Formula, Symmetry, Functional, K0 [GPa], measured
Hf4CN3, Pmmm, PBEsol, 276, -
Zn2Ga2Te3, I41/amd, r²SCAN+rVV10, 50, -
cubic HfTaCo4, F-43m, r2SCAN, 207, -
cubic Mg2Si, -, r2SCAN, 58, bulk modulus = 55 GPa
Mg2PtH, I4/mcm, r2SCAN, 96, -
tetragonal NiCuAl2, P4/mmm, PBEsol, 154, -
orthorhombic Ni2B, Fddd, r2SCAN, 278, "Ni2B (I4/mcm): bulk modulus = 236.8 GPa (powder, high-pressure X-ray diffraction)"
InV3O9, C2/c, r²SCAN+U, 33, -
hexagonal Ti2SeS, P-6m2, r2SCAN, 136, -
orthorhombic Ca2Bi2O7, Imma, r2SCAN, 122, -
Na3TaO4, C2/c, r²SCAN+rVV10, 84, -
hexagonal Mg3VS4, P-6m2, r²SCAN+rVV10, 86, -